First-principles data

Th2N2Se (space group P-3m1) by DFT (PBEsol) → lattice parameter a 4.006 angstrom, unit cell dimension c 7.104 angstrom, calculated density 9.606 g cm⁻³, average nearest-neighbor distance 2.510 angstrom [lab value: a = 4.029, c = 7.156 Å (X-ray diffraction), density = 9.43 g/cm³ (Ce2O2S type, X-ray density, X-ray diffraction)]
RuPt (space group P4/nmm, #129) by DFT (r2SCAN) → lattice parameter a 2.714 angstrom, unit cell dimension c 7.839 angstrom, calculated density 17.03 g cm⁻³, average nearest-neighbor distance 2.655 angstrom
CaInP (space group P3m1, #156) by DFT (r2SCAN) → lattice parameter a 4.055 angstrom, unit cell dimension c 5.486 angstrom, calculated density 3.952 g cm⁻³, average nearest-neighbor distance 2.744 angstrom
Pd3Mg (space group R-3m, #166) by DFT (r2SCAN) → lattice parameter a 5.566 angstrom, unit cell dimension c 6.793 angstrom, calculated density 9.390 g cm⁻³, average nearest-neighbor distance 2.777 angstrom, average bond length from Mg to its 12 closest atoms 2.780 angstrom
palladium monosulfide (PdS) (space group P4_2/mmc, #131) by DFT (r2SCAN) → lattice parameter a 3.497 angstrom, unit cell dimension c 6.163 angstrom, calculated density 6.103 g cm⁻³, average nearest-neighbor distance 2.330 angstrom, average bond length from Pd to its 4 closest atoms 2.330 angstrom [lab value: PdS (P42/m): density = 6.6 g/cm³ (298 K)]
BaGaH5 (space group P2_1, #4) by DFT (PBEsol) → lattice parameter a 4.907 angstrom, unit-cell parameter b 4.520 angstrom, unit cell dimension c 8.333 angstrom, calculated density 3.811 g cm⁻³, average nearest-neighbor distance 1.869 angstrom, conventional-cell β 90.14 deg
ordered PbSe0.5Te0.5 (space group R-3m, #166) by DFT (PBEsol) → lattice parameter a 4.434 angstrom, unit cell dimension c 21.71 angstrom, calculated density 8.369 g cm⁻³, average nearest-neighbor distance 3.102 angstrom
Ba2P (space group I4/mmm, #139) by DFT (r2SCAN) → lattice parameter a 4.934 angstrom, unit cell dimension c 17.67 angstrom, calculated density 4.718 g cm⁻³, average nearest-neighbor distance 3.286 angstrom, average bond length from P to its 9 closest atoms 3.475 angstrom
CuNbO3 (space group C2/m), +0.8% biaxial strain in the (001) plane by DFT (r2SCAN) → lattice parameter a 9.620 angstrom, unit-cell parameter b 8.618 angstrom, unit cell dimension c 6.730 angstrom, calculated density 4.868 g cm⁻³, average nearest-neighbor distance 1.838 angstrom, shortest center-to-vertex distance in the O coordination polyhedron 1.786 angstrom [lab value: CuNbO3 (C2/m): a = 9.499, b = 8.439, c = 6.768 Å (powder X-ray diffraction, on the paper's own axes)]
AuCrS2 (space group R-3m), -1% biaxial strain in the (10-10) plane by hybrid DFT (HSE06) → lattice parameter a 3.574 angstrom, unit cell dimension c 21.07 angstrom, calculated density 6.760 g cm⁻³, average nearest-neighbor distance 2.310 angstrom, shortest center-to-vertex distance in the Cr coordination polyhedron 2.389 angstrom, distance from Cr to its farthest first-shell neighbor 2.399 angstrom [lab value: unstrained AuCrS2 (R-3m): a = 3.502, c = 21.531 Å (powder X-ray diffraction)]
ordered Ba0.5Sr0.5PtGe3 (space group Amm2, #38), uniaxial [001] strain of -0.5% by DFT (r2SCAN) → lattice parameter a 6.439 angstrom, unit-cell parameter b 6.480 angstrom, unit cell dimension c 10.12 angstrom, calculated density 8.268 g cm⁻³, average nearest-neighbor distance 2.683 angstrom, shortest center-to-vertex distance in the Ge coordination polyhedron 2.502 angstrom
ε-indium(II) selenide (space group P-6m2, #187) by r²SCAN+D3(BJ) → lattice parameter a 4.023 angstrom, unit cell dimension c 16.87 angstrom, calculated density 5.443 g cm⁻³, average nearest-neighbor distance 2.643 angstrom, shortest center-to-vertex distance in the In coordination polyhedron 2.643 angstrom, distance from In to its farthest first-shell neighbor 2.786 angstrom [lab value: a = 4.005, c = 16.64 Å (X-ray diffraction); InSe (phase not stated): density = 5.55 g/cm³]
Ir2In2B (space group Immm, #71) by DFT (r2SCAN) → lattice parameter a 3.315 angstrom, unit-cell parameter b 5.599 angstrom, unit cell dimension c 8.591 angstrom, calculated density 13.01 g cm⁻³, average nearest-neighbor distance 2.403 angstrom, shortest center-to-vertex distance in the Ir coordination polyhedron 2.121 angstrom
Ag5F4Br (space group I4/m, #87) by DFT (r2SCAN) → lattice parameter a 7.945 angstrom, unit cell dimension c 5.200 angstrom, calculated density 7.035 g cm⁻³, average nearest-neighbor distance 2.377 angstrom, average bond length from Ag to its 6 closest atoms 2.551 angstrom
ZrTiSi (space group P-62m, #189) by DFT (r2SCAN) → lattice parameter a 7.028 angstrom, unit cell dimension c 3.702 angstrom, calculated density 5.259 g cm⁻³, average nearest-neighbor distance 2.669 angstrom, min. NN distance for Ti 2.540 angstrom
VAu (space group P4/nmm, #129), 16 GPa by DFT (r2SCAN) → lattice parameter a 3.120 angstrom, unit cell dimension c 5.906 angstrom, calculated density 14.32 g cm⁻³, average nearest-neighbor distance 2.607 angstrom, shortest center-to-vertex distance in the V coordination polyhedron 2.570 angstrom, distance from V to its farthest first-shell neighbor 2.776 angstrom
BaRhAs2 (space group R-3m, #166) by DFT (r2SCAN) → lattice parameter a 4.234 angstrom, unit cell dimension c 17.59 angstrom, calculated density 7.114 g cm⁻³, average nearest-neighbor distance 2.739 angstrom
BiInF6 (space group R-3) by DFT (PBEsol) (remark: doubtful) → lattice parameter a 5.826 angstrom, unit cell dimension c 15.05 angstrom
ordered CdS0.6Se0.4 (space group I-4m2, #119), uniaxial [001] strain of +2% by hybrid DFT (HSE06) → lattice parameter a 4.201 angstrom, unit cell dimension c 30.51 angstrom, calculated density 5.033 g cm⁻³, average nearest-neighbor distance 2.588 angstrom, shortest center-to-vertex distance in the Cd coordination polyhedron 2.561 angstrom, distance from Cd to its farthest first-shell neighbor 2.649 angstrom
AlB2-type chromium diboride, +2.25% biaxial strain parallel to (11-20) by DFT (r2SCAN) → lattice parameter a 3.026 angstrom, unit cell dimension c 3.125 angstrom, calculated density 5.011 g cm⁻³, average nearest-neighbor distance 1.924 angstrom, shortest center-to-vertex distance in the Cr coordination polyhedron 2.323 angstrom, distance from Cr to its farthest first-shell neighbor 2.356 angstrom [lab value: unstrained CrB2 (P6/mmm): density = 5.2 g/cm³ (theoretical density); unstrained CrB2 (θ, AlB2 type, P6/mmm): a = 2.969, c = 3.066 Å]
Ba2Ag2S2Se (space group C2/m, #12), +3% biaxial strain parallel to (001) by hybrid DFT (HSE06) → lattice parameter a 15.53 angstrom, unit-cell parameter b 4.588 angstrom, unit cell dimension c 6.220 angstrom, calculated density 4.944 g cm⁻³, average nearest-neighbor distance 2.759 angstrom, shortest center-to-vertex distance in the Ba coordination polyhedron 3.112 angstrom
MnPt8 (space group I4/mmm, #139) by DFT (r2SCAN) → lattice parameter a 8.334 angstrom, unit cell dimension c 3.923 angstrom, calculated density 19.70 g cm⁻³, average nearest-neighbor distance 2.738 angstrom, shortest center-to-vertex distance in the Pt coordination polyhedron 2.724 angstrom, distance from Pt to its farthest first-shell neighbor 2.837 angstrom
copper(I) tetrathiophosphate (Cu3PS4) (space group Pmn2_1, #31), -1% biaxial strain parallel to (010) by DFT (r2SCAN) → lattice parameter a 7.149 angstrom, unit-cell parameter b 6.346 angstrom, unit cell dimension c 5.978 angstrom, calculated density 4.284 g cm⁻³, average nearest-neighbor distance 2.148 angstrom, shortest center-to-vertex distance in the S coordination polyhedron 2.075 angstrom [lab value: Cu3PS4 (Pmn21): a = 7.289, b = 6.334, c = 6.083 Å (single crystal, 296 K, single-crystal XRD, on the paper's own axes)]
ScAlN2 (space group R3m), +1% uniaxial strain along [0001] by DFT (PBEsol) → lattice parameter a 3.242 angstrom, unit cell dimension c 16.36 angstrom, calculated density 3.342 g cm⁻³, average nearest-neighbor distance 1.953 angstrom, shortest center-to-vertex distance in the N coordination polyhedron 1.904 angstrom, distance from N to its farthest first-shell neighbor 2.140 angstrom